Simulation summary

| Crystal | Space group | System | Functional | Volume [Å³ per atom] | measured |
|---|---|---|---|---|---|
| NaAgF₂ | P6₃/mmc | - | HSE06 | 14 | - |
| Rb₃KNa₄S₄ | I4mm | - | MS0 | 27 | - |
| RbAuS | Cmcm | - | LDA | 27 | volume = 29.63 Å³/atom (diffraction) |
| LiNbIrTl | F4̄3m | - | r²SCAN | 16 | - |
| RbKNaF₃ | Imm2 | - | GGA-PBEsol | 19 | - |
| K₂NaSbS₂Se₂ | Fmm2 | - | GGA-PBEsol | 28 | - |
| Ag₃P₁₁ | Cm | - | HSE06 | 21 | volume = 20.31 Å³/atom (diffraction) |
| rock-salt ScSe | - | (001) in-plane biaxial strain of -1% | r²SCAN | 20 | unstrained ScSe (Fm-3m): volume = 20.09 Å³/atom (diffraction) |
| Ag₂CdGeSeS₃ | Cm | - | GGA-PBEsol | 23 | - |
| K2SeSO8 | P1 | - | r²SCAN | 16 | - |
| MgZnSeS | P1 | +2.4% biaxial strain in the (001) plane | r²SCAN | 23 | - |
| Pb₃Hg₂SeTe₄ | R3̄m | - | optB88-vdW | 32 | - |
| CdGeP₂ chalcopyrite | - | - | r²SCAN | 22 | volume = 22.15 Å³/atom (diffraction) |
| CuHgAs | P63mc | - | r²SCAN | 22 | - |
| RbK₂H₂F | I4/mmm | (001) in-plane biaxial strain of +0.75% | LAK | 22 | - |
| Cu₃Ag | Cmmm | - | HSE06 | 14 | - |